Simulation summary

With r2SCAN meta-GGA, we obtain for GaBaPO (P3m1, #156) an average Ba vibrational frequency ω_av of 95 1/cm, an average Ga vibrational frequency ω_av of 176 1/cm, an average P vibrational frequency ω_av of 253 1/cm and an average O vibrational frequency ω_av of 367 1/cm.
With r2SCAN and r2SCAN+rVV10, we obtain for ordered Ba0.5Sr0.5Se0.5S0.5 (R3m, #160) (remark: signs depend on the cell's orientation) an ionic contribution to the Pockels coefficient r51 of 0.11 pm/V, an ionic contribution to the Pockels coefficient r13 of 0.05 pm/V, an ionic contribution to the Pockels coefficient r22 of 0.02 pm/V and an ionic contribution to the Pockels coefficient r33 of 0.17 pm/V.
Calculations on holes in Ca2CdAs2 (Cmc21) with r2SCAN + SOC yield a maximum S²σ/τ at 300 K of 5.0 ×10¹⁰ W/(m K² s), a maximum S²σ/τ at 600 K of 17 ×10¹⁰ W/(m K² s) and a maximum S²σ/τ at 900 K of 31 ×10¹⁰ W/(m K² s).
Calculations on rhombohedral SbI3 (R-3) with r2SCAN+rVV10 yield an E_form of -0.37 eV per atom. Experimentally, SbI3 (R-3) has a formation enthalpy of -100.4 kJ/mol (298 K).